DFT results

[r²SCAN+SOC] zirconium niobium carbide (Zr2NbC2) (C2/c): formation energy = -0.84 eV per atom
[RPA@r²SCAN] MgOCl (C2/m): formation energy = -1.98 eV per atom
[vdW-DF3-opt1] HfPt2SSe5 (P3m1): formation energy = -0.72 eV per atom
[PBEsol] halite (NaCl): formation energy = -1.85 eV per atom [lab value: formation enthalpy -2.13 eV/atom (298 K, thermochemical table)]
[optB86b-vdW] Pb6S3SeTe2 (C2/m) (remark: doubtful: it includes the strain energy of another functional's geometry): formation energy = -0.55 eV per atom
[r²SCAN+D3(BJ)] SnHfS3Se (Pm): formation energy = -1.13 eV per atom
[PBEsol] MgSn5 (P-62m): formation energy = -0.05 eV per atom
[PBEsol] Ga3Al2P3As2 (R3m): formation energy = -0.42 eV per atom
[LDA] tin silicide (SnSi11) (Pmm2): formation energy = 0.04 eV per atom
[LDA] Sc-Ag-Al compound ScAg2Al3 (P6/mmm) (remark: doubtful: it includes the strain energy of another functional's geometry): formation energy = -0.26 eV per atom
[optB88-vdW] CaZnIn (C2/m) (remark: doubtful: it includes the strain energy of another functional's geometry): formation energy = -0.43 eV per atom
[vdW-DF-cx] ordered ScTe0.5Se1.5 (P-4m2): formation energy = -1.24 eV per atom
[PBEsol] PbGe4SeTe4 (I4/mmm): formation energy = -0.16 eV per atom
[PBEsol] NbInSn (Cmcm): formation energy = -0.04 eV per atom
[HSE06] MgYScPd2 (I-4m2): formation energy = -0.75 eV per atom
[r²SCAN-L] Ni-Au-Ag-In compound NiAuAgIn (I-4m2): formation energy = -0.01 eV per atom
[PBEsol] Ta-Nb-Mn compound TaNbMn (Imma): formation energy = -0.01 eV per atom
[PET-OMAD-S (machine-learned potential)] ordered Ga0.5Al0.5BAs2 (Amm2): formation energy = -0.01 eV per atom
[r²SCAN+rVV10] Ge3S3Se2Te (P3m1): formation energy = -0.19 eV per atom
[r²SCAN+D3(BJ)] ordered In0.4Ga0.6P0.4As0.6 (Imm2) (remark: doubtful: it includes the strain energy of another functional's geometry): formation energy = -0.40 eV per atom
[r²SCAN+rVV10] CdMnP (P4/nmm) (remark: doubtful: it includes the strain energy of another functional's geometry): formation energy = -0.23 eV per atom
[HSE06] ordered In0.75Ga0.25P0.25As0.75 (R3m): formation energy = -0.34 eV per atom
[LDA] hafnium zirconium nitride (HfZr3N) (Pm-3m): formation energy = -0.90 eV per atom
[rVV10] scandium lead sulfide (Sc2PbS4) (R-3m): formation energy = -0.82 eV per atom